Experimentally, Al0.5Ga0.5N (alloy, P63mc) has an electronic permittivity of 4.4 (film, in the basal plane, infrared ellipsometry). Calculations on AlGaN2 (space group P4/mmm) (+1% uniaxial strain along [110], other dimensions held) with PBE+D3(BJ) yield a lowest zone-centre optic mode frequency (negative when imaginary) of 213.4 cm^-1 and an average high-frequency dielectric constant of 6.571. With CHGNet 0.3.0 (machine-learned potential), we obtain for Al2 La1 Lu1 O6 (space group R3) (-0.5% biaxial strain in the (0001) plane) an average volume per atom of 10.7 Å3/atom. Calculations on a sheet of VSnSe4 (+2% uniaxial strain along a shortest lattice vector) with GGA-PBEsol yield a total magnetic moment per atom of 0.13 Bohr magnetons per atom. Measurements on unstrained Cd1 Ge1 Te4 Tl2 (I-42m) find a volume of 31.08 Å³/atom (175 K, diffraction). Calculations on Cd1 Ge1 Te4 Tl2 (space group I-42m) (+2% uniaxial strain along [001]) with PET-MAD-S 1.6 (machine-learned potential) yield an average volume per atom of 33.2 Å3/atom. With SevenNet-0 (machine-learned potential), we obtain for Cu1 K1 S3 Th1 (space group Cmcm) an E_f of -1.48 eV/atom. With DFT-LDA, we obtain for S8 Sn2 V1 W1 (space group C2/m) (+1.5% uniaxial strain along [010]) a density of states N(E) averaged over approximately E_F ± 0.4 eV of 0.465 states/eV per atom. With PET-OMat-S (machine-learned potential), we obtain for Co3Pd3In2Bi2 (space group Pmm2) (+2% biaxial strain in the (010) plane) an average volume per atom of 19.2 Å3/atom. Calculations on Cd1 Mg1 O6 Sn2 (space group Cm) (-1% uniaxial strain along [100]) with r2SCAN meta-GGA yield an electron band mass of 0.25 mₑ. Calculations on ReNiP (space group Pnma) with GGA-PBE yield an E_f of -0.26 eV/atom. With GGA-PBEsol, we obtain for Nb1 O5 Ta1 (space group P2/m) a calculated smallest direct gap of 2.717 eV. With GGA-PBEsol, we obtain for SiO2 (space group P6222) (-0.75% uniaxial strain along [1-100]) an energy relative to the unstrained structure of 0.349 meV per atom and a σ_uniaxial (tensile > 0) of -0.912 GPa. Experimentally, ZnS (P63mc) has a C33 of 138 GPa (single crystal, ultrasonic) and a C44 of 28 GPa (single crystal, ultrasonic). Calculations on wurtzite ZnS (space group P63mc) with DFT-LDA yield an elastic stiffness constant C33 of 164.9 GPa and an elastic stiffness constant C44 of 30.61 GPa. With PW91, we obtain for Ge1 Si1 (space group R-3m) (+0.75% biaxial strain in the (0001) plane) an energy relative to the unstrained structure of 1.354 meV per atom and a mean biaxial stress (tension positive) of 1.327 GPa. With r2SCAN meta-GGA, we obtain for C14 TaCo2 (space group P6_3/mmc) (remark: doubtful: it includes the strain energy of another functional's geometry) an E_f of -0.06 eV/atom. Measurements on NbPO5 (Pnma) find a volume of 14.25 Å³/atom (diffraction). With GGA-PBEsol, we obtain for β-niobium oxide phosphate (space group Pnma) an average volume per atom of 14.7 Å3/atom. Calculations on MgHfTiO5 (space group Amm2) (-1.2% uniaxial strain along [001]) with GGA-PBEsol yield an average volume per atom of 12.2 Å3/atom. Experimentally, unstrained SnSe2 (CdI2 type (C6), P-3m1) has a band gap of 1.0 eV (indirect). Calculations on 1T-SnSe2 (space group P-3m1) (-1.5% uniaxial strain along [0001]) with HSE06 hybrid DFT yield a calculated band-gap energy of 0.77 eV. Calculations on CoP4 (cobalt tetraphosphide) (space group Immm) (at 3 GPa) with GGA-PBE yield an average volume per atom of 14.5 Å3/atom. Experimentally, unstrained CdO (Fm-3m) has a band gap of 0.84 eV (100 K, thermoreflectance). Calculations on wurtzite cadmium(II) oxide (+1% biaxial strain in the (0001) plane) with PBE0 yield a calculated band-gap energy of 1.80 eV. With GFN1-xTB (tight binding), we obtain for fluorite-type CoSi2 (space group Fm-3m) (+3% uniaxial strain along [110]) an energy relative to the unstrained structure of 5.472 meV per atom and a σ_uniaxial (tensile > 0) of 4.458 GPa. As measured, InN (P63mc) has a volume of 15.39 Å³/atom (diffraction). Calculations on rock-salt InN (space group Fm-3m) with GGA-PBE yield an average volume per atom of 13.3 Å3/atom. Calculations on HfZrS4 (space group P3m1) with r²SCAN+D3(BJ) yield an E_f of -1.88 eV/atom. Calculations on Ba2FeTaO6 (barium iron tantalate) (space group P4/mmm) with rSCAN (remark: not the ground state; doubtful: it includes the strain energy of another functional's geometry) yield an E_f of -2.92 eV/atom. Calculations on Cu3 Li4 Nb1 O8 (space group C2/m) with PBE+U yield a density of states N(E) averaged over approximately E_F ± 0.4 eV of 0.174 states/eV per atom, a spin polarization near the Fermi level of 2.33 % and a largest local magnetic moment (spin contribution) of 0.800 μB.